Simulation summary

According to PET-MAD-S 1.6+D3(BJ) (machine-learned potential), rock-salt MgTe has an atomic volume of 25.7 Å³ per atom. Experimentally, MgTe (P63mc) has a volume of 33.00 Å³/atom (diffraction).
At the GW (G0W0@PBEsol) level, Al<sub>4</sub>Te<sub>2</sub>SeS (P3m1, No. 156) shows a computed E<sub>g</sub>^dir of 2.070 eV.
At the PBE+D3(BJ) level, CdHgBr2I2 (P-4m2) (+1.5% biaxial strain in the (001) plane) shows a (001) out-of-plane strain of -2.450 %.
According to GLLB-SC, vacancy-ordered double perovskite Cs<sub>2</sub>TeCl<sub>6</sub> (Fm-3m, No. 225) (+2% equibiaxial strain in (001)) has an average electron effective mass of 0.84 mₑ.
According to MACE-MPA-0 (machine-learned potential), ordered In<sub>0.5</sub>Al<sub>1.5</sub>Se<sub>3</sub> (Cm, No. 8) has a ΔH<sub>f</sub> of -0.71 eV per atom.
According to BLYP, HfSiO<sub>4</sub> (I4<sub>1</sub>md, No. 109) (at 15 GPa) has an average electron effective mass of 1.44 mₑ.
According to MS2, an isolated sheet of TiBr<sub>3</sub> (-1.5% in-plane biaxial strain) (remark: doubtful: the run may have ended in a false, metastable or unconverged electronic or spin state) has a largest on-site spin moment of 0.872 μ_B.
At the PBE level, LiErTa (P6<sub>3</sub>/mmc, No. 194) shows a theoretical density of 9.344 g/cm3, a mean NN distance of 2.729 Å, a lattice parameter along the a axis of 5.168 Å, a length of lattice vector c of 5.457 Å and an average distance from the Er site to its 11 nearest neighbors of 3.099 Å.
At the PBE level, CoNiCu (Imm2) (+3.6% shear strain between [010] and [100]) shows a net magnetization of 0.76 μ_B/atom.
At the rVV10 level, δ′-NbN (P63/mmc) (+3% uniaxial strain along [0001]) shows a lowest ω<sub>opt</sub>(Γ) (< 0 if imaginary) of 161.0 1/cm.
At the r2SCAN level, NbAlN<sub>2</sub> (P-3m1, No. 164) shows an atomic volume of 9.6 Å³ per atom.
According to PBEsol, SiSe<sub>2</sub> (I-42d, No. 122) has a low-frequency dielectric constant of 9.2.
According to PBEsol, SrRu2As2 (I4/mmm) has a theoretical density of 7.646 g/cm3, a mean NN distance of 2.594 Å, a lattice parameter along the a axis of 4.169 Å, a length of lattice vector c of 10.99 Å and an average distance from the Sr site to its 16 nearest neighbors of 3.385 Å. In experiments on it, a = 4.171, c = 11.184 Å (ThCr2Si2-type tetragonal, powder XRD).
According to r2SCAN, an isolated sheet of LaTe<sub>2</sub>I<sub>2</sub> has an ionization energy of 5.95 eV.
According to r2SCAN, HfIrGe<sub>2</sub>Si<sub>2</sub> (C2, No. 5) (at 5 GPa) has a density of states N(E) averaged over approximately E<sub>F</sub> ± 0.2 eV of 0.468 states/eV per atom.
At the LDA level, Zn<sub>3</sub>Sb<sub>2</sub> (P4<sub>2</sub>/nmc, No. 137) shows a density of states N(E) averaged over approximately E<sub>F</sub> ± 0.4 eV of 0.139 states/eV per atom.
At the LDA level, W3TiS7Se (P3m1) (remark: doubtful: it includes the strain energy of another functional's geometry) shows a ΔH<sub>f</sub> of -1.04 eV per atom.
According to PBE, ordered Ge<sub>2.5</sub>Si<sub>0.5</sub>N<sub>4</sub> (Pm, No. 6) (-2% [001] uniaxial strain) (remark: doubtful) has a direction-averaged hole mass m<sub>h</sub> (harmonic mean) of 1.709 mₑ.
At the LAK level, Ba2NaReO6 (Fm-3m) (remark: doubtful: it includes the strain energy of another functional's geometry) shows a ΔH<sub>f</sub> of -2.59 eV per atom.
At the PET-OMat-S (machine-learned potential) level, K2MoCl6 (Fm-3m) shows an atomic volume of 28.2 Å³ per atom. When K2MoCl6 (Fm-3m) is measured, the volume is 26.55 Å³/atom (diffraction).
According to LDA, B2 NiAl (Pm-3m) (at 3 GPa) (remark: without LO-TO splitting) has an ω<sub>max</sub>(Γ) of 319 1/cm.
According to vdW-DF-cx, Pb<sub>3</sub>Hg<sub>2</sub>Se<sub>5</sub> (C2/m, No. 12) has an atomic volume of 26.8 Å³ per atom.
At the PET-OMat-S (machine-learned potential) level, PtPdSi (F-43m) shows a longitudinal wave velocity of the polycrystalline aggregate of 4.345 km/s, an aggregate shear-wave velocity V<sub>S</sub> of 1.741 km/s and a Debye temperature from elastic constants of 234.5 K.
At the PET-OMAD-S (machine-learned potential) level, ordered Ge<sub>0.875</sub>Si<sub>0.125</sub> (P3m1, No. 156) (-0.75% [11-20] uniaxial strain) (remark: without LO-TO splitting) shows an ω<sub>max</sub>(Γ) of 383 1/cm.